Calculated properties

Compound & Space group & System & Theory & Result & experiment \\
\hline
In$_2$AlAs$_3$ & I$\bar{4}$m2, #119 & - & PBE0@PBE & calculated band gap 1.59 eV & - \\
plattnerite (PbO$_2$) & - & at 6 GPa & MACE-MPA-0 (machine-learned potential) & cell volume per atom 14.1 Å3/atom & PbO2 (P42/mnm) at ambient pressure: volume 13.87 Å³/atom (diffraction) \\
ScAgSe$_2$ & P$\bar{3}$m1, #164 & (0001) in-plane biaxial strain of +1.5% & PET-OMAD-S (machine-learned potential) & average κ$_L$ at room temperature 0.936 W m-1 K-1; phonon thermal conductivity κ$_{ph}$ in the plane normal to c at room temperature 1.074 W m-1 K-1; c-axis lattice thermal conductivity at room temperature 0.659 W m-1 K-1; lattice thermal conductivity (κ$_{xx}$ + κ$_{yy}$ + κ$_{zz}$)/3 at room temperature with one isotope per element 0.937 W m-1 K-1 & - \\
pyrite-type NiAs2 & Pa-3 & - & WC & density of states within about 0.4 eV of the Fermi energy 0.282 states/eV per atom & - \\
cubic Mg$_2$Si & - & uniaxially strained by -2.25% along [110] & r²SCAN & cell volume per atom 20.8 Å3/atom & unstrained Mg2Si (Fm-3m): volume 21.34 Å³/atom (diffraction) \\
CsVBr$_3$ & P6$_3$/mmc, #194 & - & LDA & calculated band gap 0.00 eV & - \\
Cd$_3$S$_2$Se & I$\bar{4}$m2, #119 & - & PET-MAD-S 1.6 (machine-learned potential) & average κ$_L$ at room temperature 7.491 W m-1 K-1; phonon thermal conductivity κ$_{ph}$ in the plane normal to c at room temperature 7.981 W m-1 K-1; lattice thermal conductivity (κ$_{xx}$ + κ$_{yy}$ + κ$_{zz}$)/3 at room temperature with one isotope per element 7.698 W m-1 K-1 & - \\
inverse perovskite Ti$_3$InC & - & - & LDA & K$_0$ 172 GPa & - \\
AlB2-type NbB2 & P6/mmm & - & r²SCAN & cell volume per atom 9.2 Å3/atom & - \\
ordered Mg$_{0.25}$Zn$_{0.75}$O & Pm$\bar{3}$m, #221 & - & PBEsol & average κ$_L$ at room temperature 11.94 W m-1 K-1; lattice thermal conductivity (κ$_{xx}$ + κ$_{yy}$ + κ$_{zz}$)/3 at room temperature with one isotope per element 12.10 W m-1 K-1 & - \\
YSeH & P$\bar{6}$m2, #187 & uniaxially strained by +2.4% along [11$\bar{2}$0] & PBEsol & cell volume per atom 16.2 Å3/atom & - \\
ordered Mg$_{0.5}$Zn$_{0.5}$O & R3m, #160 & - & PBE+D3 & cell volume per atom 12.3 Å3/atom & - \\
KBiS$_2$ & R$\bar{3}$m, #166 & - & LDA & electron effective mass m* 0.23 m_e & - \\
Nb$_3$VN$_4$ & P$\bar{6}$m2, #187 & - & PBE & density of states within about 0.2 eV of the Fermi energy 0.268 states/eV per atom & - \\
YRu$_2$Si$_2$ & I4/mmm, #139 & - & LDA & density of states within about 0.2 eV of the Fermi energy 0.510 states/eV per atom & - \\
fluorite CdF2 & Fm-3m & on the lattice of CaF2 & r²SCAN0 & calculated band gap 6.31 eV & unstrained CdF2 (Fm-3m): band gap 8.0 eV (approximate value) \\